Simulation summary

Formula, Symmetry, Case, Theory, Remark, Largest spin moment on one atom [μB], measured
BaMnS3, "P63/mmc, #194", spins ferromagnetic, PBEsol+SOC, -, 2.752, -
CoRh2O4, Fd-3m, at 4 GPa, PW91, -, 2.423, "CoRh2O4 (cubic spinel, Fd-3m) at ambient pressure: ordered moment = 3.11 μB (for Co, 4 K, neutron powder diffraction)"
ZnNiO2, "R-3m, #166", -, PBEsol, -, 1.478, -
CoCr2VO6, "C2, #5", -, r2SCAN, -, 2.860, -
Pr2O2Se, P-3m1, -, HSE06+D3(BJ), -, 1.895, -
VCuI2F, "C2/m, #12", -, WC, "doubtful: differences from other cells or methods may come from unequal k-meshes, smearings or other settings", 2.552, -
siderite (FeCO3), "R-3c, #167", -, PBE+U, not the ground state, 3.788, "ordered moment = 5 μB (calcite type, for Fe, neutron diffraction)"
Li2Ag2VO4, "Amm2, #38", -, PBE+U, -, 0.000, -